First-principles data

According to HSE06@PBE, Ge6TeS2Se3 [Cm] has a calculated lowest direct bandgap of 0.899 eV. At the B3LYP level, Bi1 Li2 O6 Sb1 [R3, rhombohedral] shows a calculated lowest direct bandgap of 3.645 eV. At the PW91 level, CdZn5Se6 [P3m1] (on the lattice of CdZn5S6) shows a calculated lowest direct bandgap of 1.428 eV. Experiment gives unstrained CdZn5Se6 (alloy, F-43m) a band gap of 2.43 eV (295 K, free-exciton photoluminescence). According to LDA, Cd2 Ga1 In1 O5 [P63/mmc, hexagonal] ((10-10) in-plane biaxial strain of +1.6%) (remark: doubtful: the gap is so narrow that the bands may be crossed or inverted) has a calculated lowest direct bandgap of 0.056 eV.